Simulation summary

Experiment gives TiO2 (Pbcn) a density of 4350 kg/m³, or 4.35 g/cm³ (α-PbO2 type, theoretical density from unit cell) and a = 4.531, b = 5.501, c = 4.906 Å (powder, on the paper's own axes). With DFT-PBE, we obtain for columbite TiO<sub>2</sub> a density of 4.211 g/cm3, an average nearest-neighbour interatomic distance of 1.880 Å, an a of 4.582 Å, a lattice parameter b of 5.575 Å, a cell length c of 4.931 Å and a mean distance between the titanium site and the 7 closest atoms of 2.157 Å.
With DFT-PBEsol, we obtain for Cd<sub>2</sub>Ca (P6/mmm) a density of 5.898 g/cm3, an average nearest-neighbour interatomic distance of 3.010 Å, an a of 4.917 Å, a cell length c of 3.563 Å and a mean distance between the cadmium site and the 10 closest atoms of 3.219 Å.
Calculations on Mo<sub>4</sub>Cr<sub>2</sub>NbHf (P4/mmm) with SevenNet-0 (machine-learned potential) yield a C11 of 189.6 GPa, a C12 of 167.7 GPa, a C13 of 151.1 GPa, a C33 of 210.5 GPa and a C44 of -10.25 GPa.
With DFT (LDA), we obtain for CuCdO<sub>2</sub> (P3m1) a magnetization M of 0.00 μB/atom.
Calculations on Zn<sub>5</sub>CaO<sub>6</sub> (R3) with rigid-ion Morse (force field) yield a C44 of 41.35 GPa, a ν<sub>H</sub> of 0.380, a longitudinal sound velocity v<sub>l</sub> (polycrystalline) of 5.805 km/s, a polycrystalline transverse sound velocity of 2.551 km/s and a Debye temperature from elastic constants of 370.4 K.
Calculations on NbBiSr<sub>2</sub>O<sub>6</sub> (P4/mmm) with AM05 yield an electronic DOS in a window of about ±0.2 eV centered on the Fermi energy of 0.127 states/eV per atom.
With PBE+D3(BJ), we obtain for SnZrHfS<sub>6</sub> (P3m1) (-1% (0001) biaxial strain) an a of 3.595 Å, a cell length c of 17.36 Å, a density of 4.962 g/cm3, an average nearest-neighbour interatomic distance of 2.549 Å, a shortest Zr nearest-neighbour distance of 2.549 Å and a longest Zr bond length in the first coordination shell of 2.550 Å.
Calculations on ordered Sn<sub>0.3</sub>Ge<sub>0.1</sub>Si<sub>0.6</sub> (R3m) with PET-MAD-S 1.6 (machine-learned potential) (remark: without LO-TO splitting) yield a highest optical phonon frequency at Γ of 465 cm⁻¹.
Experimentally, Fe (Im-3m) has a C11 of 237 GPa (α, single crystal), a C12 of 146.5 GPa (bcc) and a C44 of 112 GPa (bcc, extrapolated to 0 K). Calculations on bcc Fe (Im-3m) with DFT-PBE yield an electronic DOS in a window of about ±0.2 eV centered on the Fermi energy of 0.970 states/eV per atom, a mean Fermi speed of 3.932 10⁵ m/s, a spin polarization near the Fermi level of 45.84 %, a C11 of 279.7 GPa, a C12 of 149.5 GPa and a C44 of 98.75 GPa.
Calculations on VTaS<sub>5</sub> (Pm) (at 1 GPa) with DFT-PBE yield a mean atomic volume of 21.6 Å³ per atom.
With DFT-PBEsol, we obtain for GeSi<sub>2</sub>N<sub>4</sub> (P2<sub>1</sub>/m) a shortest Si nearest-neighbour distance of 1.732 Å and a longest Si bond length in the first coordination shell of 1.753 Å.
Calculations on TaSi4CGe4 (Imm2) with MACE-MPA-0 (machine-learned potential) yield a mean atomic volume of 19.4 Å³ per atom.
With hybrid DFT (HSE06), we obtain for an isolated sheet of VSSe (remark: doubtful: this k-mesh is coarse for a metal) a workfunction of 5.40 eV.
Calculations on AlInPAs (Pmm2) with PBE+D3(BJ) yield a calculated direct gap E<sub>g</sub>,dir of 1.065 eV.
Calculations on GaAlInYO<sub>6</sub> (R3) (+1% (0001) biaxial strain) with DFT-PBEsol yield a conduction-band effective mass of 0.32 m_e.
With DFT-PBE, we obtain for CoIrSi<sub>4</sub> (P4/mmm) a lowest optical phonon frequency at Γ (imaginary shown as negative) of 129.6 cm⁻¹.
With DFT-PBE, we obtain for WSTe (R3m) (remark: doubtful: it includes the strain energy of another functional's geometry) a formation enthalpy of -0.37 eV per atom.
Calculations on ordered PdSi<sub>0.25</sub>Ge<sub>0.75</sub> (I4mm) with DFT-PBE yield a density of 8.862 g/cm3, an average nearest-neighbour interatomic distance of 2.559 Å, an a of 4.932 Å, a cell length c of 10.35 Å and a first-shell ⟨d⟩ at the Pd site of 2.732 Å.
Calculations on Cu<sub>2</sub>NBr (C2) (fixed Cu<sub>2</sub>NCl cell) with PBE+D4 yield an electronic DOS in a window of about ±0.2 eV centered on the Fermi energy of 0.440 states/eV per atom and a mean Fermi speed of 4.249 10⁵ m/s.
Experiment gives unstrained Ga2O3 (β, monoclinic, C2/m) a smallest direct gap of 4.76 eV. Calculations on Rh2O3(II)-type Ga<sub>2</sub>O<sub>3</sub> (-2.4% (001) biaxial strain) with DFT-PBEsol yield a calculated direct gap E<sub>g</sub>,dir of 2.754 eV.
Calculations on W<sub>5</sub>Nb (Cmmm) with PET-MAD-S 1.6 (machine-learned potential) (remark: without LO-TO splitting) yield a highest optical phonon frequency at Γ of 202 cm⁻¹.
Calculations on TiSn2S3Se3 (Cm) with r2SCAN+rVV10 yield a mean atomic volume of 23.7 Å³ per atom.
With DFT-PBE, we obtain for HfNb2GeO8 (Cm) a mean distance between the niobium site and the 6 closest atoms of 2.032 Å.
Calculations on Ga<sub>2</sub>NP (Pm) (-2% (100) biaxial strain) with MACE-MPA-0+D3(BJ) (machine-learned potential) yield an energy relative to the unstrained structure of 5.634 meV atom⁻¹ and an average in-plane stress (σ<sub>xx</sub> + σ<sub>yy</sub>)/2 (tensile > 0) of -2.952 GPa.
With rev-vdW-DF2, we obtain for MnCl<sub>2</sub> (C2/m) (-1% (001) biaxial strain) a longest Cl bond length in the first coordination shell of 2.521 Å and a lattice strain perpendicular to the (001) planes of 0.773 %.
With revTPSS, we obtain for CoPdNi (P3m1) an electronic DOS in a window of about ±0.2 eV centered on the Fermi energy of 1.150 states/eV per atom, a mean Fermi speed of 3.191 10⁵ m/s, a spin polarization near the Fermi level of -70.94 % and a max. atomic spin moment m<sub>s</sub> of 1.858 μB.
With MEAM (force field), we obtain for wurtzite AlN ((11-20)-plane biaxial strain: +2.4%, cell clamped out of plane) an energy relative to the unstrained structure of 18.43 meV atom⁻¹ and an average in-plane stress (σ<sub>xx</sub> + σ<sub>yy</sub>)/2 (tensile > 0) of 11.17 GPa.
Calculations on ordered PdGe<sub>0.5</sub>Si<sub>0.5</sub> (Pmc2<sub>1</sub>) with DFT-PBE yield a mean atomic volume of 15.8 Å³ per atom.
With DFT (r2SCAN), we obtain for Al<sub>2</sub>Ta<sub>3</sub>Ti<sub>3</sub>C<sub>4</sub> (P3m1) a formation enthalpy of -0.81 eV per atom.
Calculations on PtCoW<sub>2</sub> (Pmm2) with DFT-PBEsol yield an electronic DOS in a window of about ±0.2 eV centered on the Fermi energy of 0.566 states/eV per atom and a mean Fermi speed of 4.443 10⁵ m/s.
In experiments on Si3N4 (amorphous), the electron mass is 0.5 m_e (film, approximate value). With GFN1-xTB (tight binding), we obtain for β-Si<sub>3</sub>N<sub>4</sub> (sheared by +1.5% between the [1-100] and [11-20] axes) a conduction-band effective mass of 1.27 m_e.
With DFT (LDA), we obtain for Co<sub>2</sub>GeS<sub>2</sub>Se (P2<sub>1</sub>) (+2.4% (010) biaxial strain) (remark: doubtful: the gap is so narrow that the bands may be crossed or inverted) a calculated VBM–CBM gap of 0.07 eV.